crystal & space group & system & functional & remark & result & experimental value \\
\hline
TiWRuCu & P4mm, #99 & - & DFT (PBEsol) & - & Θ$_{D}$ (elastic) 395.2 K & - \\
LiBSnO$_{4}$ & I-4, #82 & - & DFT (PBEsol) & - & volumetric mass density 4.271 g cm⁻³; average nearest-neighbor distance 1.619 Å; length of lattice vector a 4.726 Å; lattice parameter c 6.979 Å; average nearest-neighbor distance at the 4-coordinate Sn site 1.975 Å & - \\
calcium acetylide-I & I4/mmm, #139 & - & optB88-vdW & - & ΔH$_{f}$ -0.3 eV per atom & formation enthalpy -59.8 kJ/mol (C11, 298 K) \\
ZnGeN$_{2}$ (zinc germanium nitride) & R-3m, #166 & - & DFT (PBE) & - & incompressibility 183 GPa & - \\
wurtzite zinc(II) oxide & P6$_{3}$mc, #186 & (0001) biaxial strain, ε = -0.75% & DFT-LDA & - & V/N 11 Å3/atom & unstrained ZnO (P63mc): volume 11.90 Å³/atom (298 K, diffraction) \\
Ba4TeS3 & Pm-3m & - & DFT (PBE) & - & V/N 36 Å3/atom & - \\
NaNbN$_{2}$ & R-3m, #166 & - & DFT (PBEsol) & - & V/N 12 Å3/atom & - \\
Cd$_{2}$BeSe$_{3}$ & I-4m2, #119 & - & DFT (PBEsol) & - & direction-averaged hole mass m$_{h}$ (harmonic mean) 0.230 m0; Voigt–Reuss–Hill shear modulus 20.83 GPa; Young's modulus E in the Hill approximation 55.94 GPa; C$_{11}$ 89.71 GPa; C$_{12}$ 32.19 GPa & - \\
TaVMoP$_{3}$ & P-6, #174 & - & DFT (PBEsol) & without LO-TO splitting & highest Γ-point phonon frequency 403 cm⁻¹ & - \\
Al$_{3}$AsSb$_{2}$ & P3m1, #156 & [0001] axis strained by +3%, remaining dimensions unchanged & HSE06@PBE & - & theoretical direct band gap 0.933 eV & - \\
GaAl$_{2}$N$_{3}$ & P3m1, #156 & (0001) biaxial strain, ε = -3% & DFT (PBE) & - & strain energy per atom 30.88 meV atom⁻¹; direction-averaged in-plane stress σ$_{ip}$ (positive for tension) -15.36 GPa & - \\
HfWNbC$_{3}$ & P3m1, #156 & - & r2SCAN meta-GGA & - & ΔH$_{f}$ -0.6 eV per atom & - \\
ordered Mg$_{0.5}$Zn$_{0.5}$Al$_{2}$O$_{4}$ & F-43m, #216 & - & DFT (PBEsol) & - & incompressibility 197 GPa & - \\
HfAu2Al & Fm-3m & - & PET-OMAD-S (machine-learned potential) & - & incompressibility 145 GPa & - \\
HfNiGe & F-43m, #216 & - & DFT (PBEsol) & - & conduction-band effective mass 0.60 m0 & - \\
TiTaCo$_{6}$ & P-6m2, #187 & - & DFT (PBEsol) & - & ΔH$_{f}$ -0.3 eV per atom & - \\